Formula  Symmetry  Case  Method  Remark  Result  expt.
intermetallic PdPt₂  Immm, #71  -  PBE  doubtful: it includes the strain energy of another functional's geometry  heat of formation 0.00 eV atom⁻¹  -
ordered Na₀.₅Li₀.₅H  P4/mmm, #123  +1% biaxial strain in the (001) plane  PBEsol  -  out-of-plane strain ε_⊥ for the (001) orientation -0.433 %  -
ordered HfSe₁.₂₅Te₀.₇₅  Cm, #8  Cm order with 33% unlike pairs  SevenNet-l3i5 (machine-learned potential)  doubtful: it includes the strain energy of another functional's geometry  heat of formation -1.12 eV atom⁻¹  -
rammelsbergite (NiAs2)  Pnnm  -0.8% biaxial strain in the (001) plane  WC  -  average volume per atom 16.2 Å^3/atom  unstrained NiAs2 (Pnnm): volume 16.29 Å³/atom (diffraction)